{"compound": "C15 TaV2", "system": "-3% axial strain in the [110] direction", "method": "HISS", "volume [Å³ per atom]": 14.6, "measured": "unstrained TaV2 (Fd-3m): volume 15.29 Å³/atom (diffraction)"}
{"compound": "HfTiVN3", "space_group": "#156", "system": "(0001) biaxial strain, ε = +1.6%", "method": "DFT-HSE06", "volume [Å³ per atom]": 10.0}
{"compound": "Sc2IrAg", "space_group": "#225", "method": "DFT-PBEsol", "volume [Å³ per atom]": 17.5}
{"compound": "Rb2NbSeBr3F2", "space_group": "#42", "method": "DFT-r2SCAN", "volume [Å³ per atom]": 30.5}